[HSE06] Ba2O6SnTi [No. 225]: calculated smallest direct gap = 4.879 eV
[GFN1-xTB (tight binding)] Ge2Si [C2/m]: calculated smallest direct gap = 0.745 eV
[GW (G0W0@PBE)] GeO8PbSi2 [No. 12]: calculated smallest direct gap = 2.700 eV
[r²SCAN+rVV10] BrPTi [No. 187], +0.75% biaxial strain in the (0001) plane (remark: doubtful: the gap is so narrow that the bands may be crossed or inverted): calculated smallest direct gap = 0.229 eV
[GW (G0W0@PBE)] WSTe [P-3m1], -2.25% biaxial strain in the (0001) plane, other dimensions held: calculated smallest direct gap = 1.835 eV
[HSE06@PBE] F4Sn [No. 139], -1.6% biaxial strain in the (001) plane: calculated smallest direct gap = 5.777 eV
[HSE06@PBE] zinc-blende SZn: calculated smallest direct gap = 3.385 eV; vs measured: band gap = 3.8 eV (sphalerite, p-type)
[PBE] Sr2ZrHfO6 [Amm2], at 2 GPa: calculated smallest direct gap = 3.870 eV
[PBEsol0] Mg2O6VY [No. 9], on the lattice of Mg2InVO6: calculated smallest direct gap = 4.406 eV
[PBE0@PBE] HfO3Sr [No. 127]: calculated smallest direct gap = 6.367 eV; vs measured: HfO3Sr (Pnma): band gap = 6.1 eV (film, spectroscopic ellipsometry)
[HSE06@PBE] Al3AsGa3P5 [No. 1], +4.5% shear strain between [100] and [001]: calculated smallest direct gap = 1.978 eV
[r²SCAN+rVV10] AgBiCl2Se [No. 63], on the lattice of AgBiSCl2: calculated smallest direct gap = 1.496 eV
[HSE06@PBE] 3C-SiC [F-43m]: calculated smallest direct gap = 5.747 eV; vs measured: smallest direct gap = 6.0 eV (3C, 298 K)
[PBE] BaO6PbZr2 [No. 25]: calculated smallest direct gap = 3.538 eV
[GW (G0W0@PBE)] cubic perovskite KNbO3, +1.5% shear strain between [001] and [110]: calculated smallest direct gap = 3.145 eV
[HSE06@PBE] PtS3SeSn [No. 156], +1.6% biaxial strain in the (0001) plane, other dimensions held: calculated smallest direct gap = 1.796 eV